crystal  symmetry  case  theory  remark  result  experiment
PbMgCs2S4  I-42m, tetragonal  -  LDA+SOC  -  theoretical band gap 1.40 eV  -
AgPt7  Fm-3m, cubic  -  LAK  doubtful: it includes the strain energy of another functional's geometry  energy of formation 0.01 eV/atom  -
SrOBr  C2/m, monoclinic  -  HSE06+D3  -  lowest optical phonon at the zone centre (negative if imaginary) 58.48 cm⁻¹  -
AlGa3PAs3  R3m, rhombohedral  -2.4% isotropic strain within the (11-20) plane  PET-OMAD-S (machine-learned potential)  without LO-TO splitting  top optical phonon 385 cm-1  -
GaHf2C  P6_3/mmc, hexagonal  -  GGA-PBEsol  -  density of states within about 0.2 eV of the Fermi level 0.289 states/eV per atom; shear modulus (Hill average) 108.7 GPa; Young's modulus (Hill average) 262.5 GPa; elastic constant C11 311.3 GPa; elastic constant C12 77.11 GPa; elastic constant C13 76.32 GPa  -
AlB2-type MgB2  P6/mmm, hexagonal  -  GGA-PBEsol  -  elastic constant C33 255.0 GPa; elastic constant C44 74.78 GPa; highest zone-centre vibration of the computed cell 759.0 cm⁻¹; Poisson's ratio (Hill average) 0.186; longitudinal speed of sound in a polycrystal 10.77 km/s; transverse speed of sound in a polycrystal 6.689 km/s  Poisson's ratio = 0.183 (ceramic, resonant ultrasound spectroscopy)
AgLi2AsS4  I-42m, tetragonal  +1.5% isotropic strain within the (100) plane  MS2  -  theoretical band gap 1.78 eV  -
Al2B4As3Sb3  P3m1, trigonal  -  PET-MAD-S 1.6 (machine-learned potential)  -  lowest optical phonon at the zone centre (negative if imaginary) 51.25 cm⁻¹  -
LiLuC2O6  R-3  +0.8% uniaxial strain along [0001]  r²SCAN  -  static permittivity 10.9  -
AgPt2Mg3  P4/mmm, tetragonal  -  r²SCAN  -  resistivity from phonons at 300 K (in the basal plane) 4.861 μΩ cm; resistivity from phonons at 300 K (along c) 3.990 μΩ cm; electron-phonon coupling constant λ 0.182; electrons' mean free path at 300 K 30.69 nm  -
TiMoRu2  Cmcm  -  HISS  -  volume 14.2 Å³/atom  -
Rb2NiF6  Fm-3m  -  r²SCAN  -  density 3.868 g/cm³; mean distance to the nearest neighbour 2.052 Å; lattice constant a 8.388 Å; mean distance from the Rb site to its 12 nearest neighbours 2.982 Å  a = 8.45 Å (cubic)
ScInN2  P3m1  -3% uniaxial strain along [1-100]  MS-B86bl  -  energy relative to the unstrained cell 5.343 meV/atom; uniaxial stress, positive in tension -3.683 GPa  -
AuO  I4_1/a, tetragonal  -  TASK  -  theoretical smallest direct gap 0.947 eV  -
W2NbTa  P2/m, monoclinic  -  SevenNet-0 (machine-learned potential)  without LO-TO splitting  top optical phonon 197 cm-1  -
CaRh2GaSi  I4mm  -  r²SCAN  -  density of states within about 0.2 eV of the Fermi level 0.392 states/eV per atom  -